Calculated properties

bare bixbyite In2O3(111), etch step *OH + *OH → *O + H2O(g) (H2O forming from OH and a neighbouring OH; once the site has reacted with 2 HBr), 1.78 nm² cell by RPBE//r²SCAN+rVV10 (remark: not checked against measurements; the initial surface may have a lower form) → energy barrier 1.35 eV
cuprite copper(I) oxide, Mg incorporated on the Cu sublattice neighboring Na incorporated on the Cu sublattice, charge +1, atom: Mg with 4 O at 1.96 to 2.07 Å, part of the defect by HSE06 ΔSCF on r²SCAN geometries (remark: such values missed their lab check, which had only other elements; the frozen core may make Mg's shifts 10 to 20% too large) → Mg 2p BE shift referenced to the magnesium-on-copper defect with charge +1 -0.14 eV
Ga₂O₃ with an amorphous structure, Ga atom (bonded to 4 O; 2.84 Å from the defect) at an O vacancy with one H 2.5 Å away (charge -1; as H on metal; the missing O was bonded to 3 Ga; the metals nearest to the vacant site are Ga at 1.1 Å, Ga at 1.6 Å, Ga at 2.5 Å, Ga at 3.1 Å and Ga at 3.4 Å) by r²SCAN (remark: such values missed their lab check; a learned potential made the glass; metals trap two of the electrons) → ⁷¹Ga quadrupole coupling C_Q (eQV_zz/h) -19.7 MHz, quadrupole asymmetry parameter η 0.11
a-InGaZnO₄ (6.9 OH/nm²), gain peak (mostly the umbrella of CH3 bonded to Ga) in the infrared difference spectrum (after less before, reacting groups only, field normal to the surface, 20 cm-1 line width) of the step O-GaMe2* + H2O → O-GaMe(OH)* + CH4 (earlier: GaMe3 binds at O-H and loses Me as CH4), cell area 1.2 nm² by r²SCAN+rVV10 (remark: not checked against measurements; one small patch, and a learned potential made the glass; the product may have lower forms) → increase in infrared intensity per cell (equivalent single line of the same height) 1.3 km/mol
amorphous oxide of In and Zn in the atomic ratio 2:1, O atom (bonded to 3 In; to 3 In and 1 Zn without the defect; 2.67 Å from the defect) at an O vacancy holding two H (charge 0; as two H on metals; the missing O was bonded to 4 In; nearest metals In at 2.1 Å, In at 2.3 Å, In at 2.4 Å, In at 2.8 Å and Zn at 3.7 Å) by HSE06 on r²SCAN geometries (remark: such values missed their lab check; a learned potential made the glass) → ¹⁷O QCC (C_Q) 5.08 MHz
a-SiO₂ slab carrying 1.4 free OH per nm² of surface, etch step (*O)3Si(OH) + HF(g) + NH3(g) → (*O)3SiF + H2O(g) + NH3(g) (HF replacing OH, with NH3 as the proton's relay), Si site with initial Si-O bond lengths of 1.62, 1.64, 1.64 and 1.66 Å, cleavage of the 1.62 Å bond, 1.45 nm² surface cell by HSE06-D3(BJ)//r²SCAN+rVV10 (remark: not checked against measurements; one patch of a glass that a learned potential made; one site of one small amorphous model; the surface is metastable, as it has a lower form) → pre-reaction coadsorption energy of the two molecules (negative values indicate binding) -2.05 eV
amorphous In-Ga-Zn oxide (In:Ga:Zn = 1:1:4), Zn atom (neighbours O at 1.89, 2.01 and 2.46 Å; nearest metal Zn at 2.87 Å; 1.51 Å from the defect) with the most spin in its sphere at an O vacancy with one H 2.2 Å away (charge 0; as H on metal; the missing O was bonded to 4 Zn; the metals nearest to the vacant site are Zn at 1.5 Å, Zn at 2.3 Å, Zn at 2.9 Å, Zn at 3.1 Å and Zn at 3.2 Å) by HSE06 on r²SCAN geometries (remark: a learned potential made the glass; it may ionize in a larger cell; this form is never the stable one in HSE06) → N_s↑ − N_s↓ in the atom's PAW sphere 0.129 electrons, atomic p spin population (PAW sphere) 0.061 electrons, atomic d spin population ρ_d within the PAW radius -0.001 electrons
hafnium monocarbide (space group Fm3̄m, No. 225), interstitial Ru atom by optB86b-vdW on r²SCAN geometries (remark: not checked against measurements) → dissolution energy of Ru, referenced to bulk Ru 8.72 eV
Ge–Si bond-breaking reaction in the etching of SiGe by aqueous HF₂⁻ with NH₄⁺, modeled by the Ge(SiH₃)₂(OH)-SiH₃ cluster, with 3 extra waters treated explicitly, 1 mol L⁻¹ preassembled etchant, direct pathway involving no adduct by ωB97M-V/C-PCM//B3LYP-D4 (remark: this method missed its lab check; ωB97M-V's barriers for Ge and SiGe are far above those from measured etch rates) → effective activation Gibbs energy at 25 °C (maximum rise above the lowest preceding minimum, reactants included) 156.9 kJ mol⁻¹, log10 of the Eyring rate constant per bond (s⁻¹) at 25 °C and 1 M preassociated etchant -14.7
added Bi atom in a-SiN:H (H content 20 at.%), charge state q = 0, lowest-energy site per supercell, averaged over supercells by r²SCAN (remark: the glass is a bond-switching model) → Bi Bader charge 0.21 e, net magnetic moment (spin) 1.5 μB
Cu₉Mg₂Y (space group P6₃/mmc, No. 194) by r²SCAN → lattice parameter along the a axis 4.963 Å, cell parameter along the c axis 16.021 Å [experiment: a = 5, c = 16.19 Å (hexagonal, ordered CeNi3-derived, 300 K, powder x-ray diffraction)]
amorphous In-Ga-Zn-O (In:Ga:Zn = 2:1:3), Zn atom (bonded to 4 O at 1.92 to 2.04 Å), defect-free, melt-quenched sample 6 by HSE06 on r²SCAN geometries (remark: such values missed their lab check; a learned potential made the glass) → C_Q (e²qQ/h) of ⁶⁷Zn -17.6 MHz